Computed values

Mo-Pd compound MoPd5 [Cmmm], (010) surface, 17.4 Å film by GGA-PBEsol => work function 4.71 eV
Co4Ni [Immm], (010) surface, 3.5 Å film by PBEsol+SOC => work function 4.82 eV
MgLa2 [Cmcm], (001) surface, 5.7 Å film by vdW-DF (remark: doubtful: it includes the strain energy of another functional's geometry) => surface energy 0.80 J/m2
CuGeO3, Cr substituting for Cu in a sheet, 1 in 6 by r²SCAN (remark: doubtful) => work function 5.37 eV
B2 DyCd, (110) surface, 7.9 Å film by GGA-PBEsol => net moment 2.40 μB/atom
Mg3MoN3 (magnesium molybdenum nitride) [Cmcm], substitutional Ge on the N site (site 2 of 2), 1 in 12 by r²SCAN (remark: doubtful: the cells may differ in a second way, such as a distortion that only some of them made, so their differences needn't come from the stated change) => lattice constant a 8.065 Å, lattice constant b 10.06 Å, lattice constant c 4.569 Å, mean distance from the doped site to its 6 nearest neighbours 2.545 Å, change in volume per atom 14.52 %
LaAuSi (lanthanum gold silicide) [P6_3mc], neutral Au-on-Si antisite, 24-atom cell by optB88-vdW => density of states within about 0.4 eV of the Fermi level 0.580 states/eV per atom
Ti-Rh-Cu compound TiRhCu [I4mm] by AM05 (remark: doubtful: it includes the strain energy of another functional's geometry) => energy of formation -0.46 eV/atom
LaCo2AsN [Cmcm] by r²SCAN+rVV10 => density of states within about 0.2 eV of the Fermi level 0.580 states/eV per atom, spin polarisation near the Fermi level -21.36 %, largest spin moment on one atom 1.384 μB
Y-Zn compound Y3Zn11 [C2/m] by r²SCAN => lattice constant a 13.51 Å, lattice constant b 8.852 Å, lattice constant c 4.322 Å
Pt5Ag7 [Pm], neutral Pt vacancy (site 1 of 5), 36-atom cell by r²SCAN => density of states within about 0.4 eV of the Fermi level 0.441 states/eV per atom
Cu-Sn compound Cu3Sn [P6_3/mmc], substitutional Ni on the Sn site, 1 in 6 by GGA-PBEsol (remark: doubtful) => substitution energy 0.61 eV
Sr-Au-Sn compound SrAu2Sn2 [P2_1/m], (010) surface, 9.2 Å film by PET-OMat-S (machine-learned potential) (remark: doubtful: the cells may differ in a second way, such as a distortion that only some of them made, so their differences needn't come from the stated change) => surface energy 0.54 J/m2
arsenopyrite-type RhSb2 by r²SCAN => lattice constant a 6.657 Å, lattice constant b 6.605 Å, lattice constant c 6.735 Å, density 8.659 g/cm³, mean distance to the nearest neighbour 2.627 Å, β of the conventional cell 116.2 °; vs measured: a = 6.616, b = 6.56, c = 6.686 Å (powder, on the paper's own axes), density = 8.85 g/cm³
AlB3N2P2 [Cm] by TASK (remark: doubtful) => hole mass (harmonic mean over directions) 0.512 m_e
CsYMnBr6 [P312], (11-20) surface, 14.0 Å film by HISS => ionization energy 7.92 eV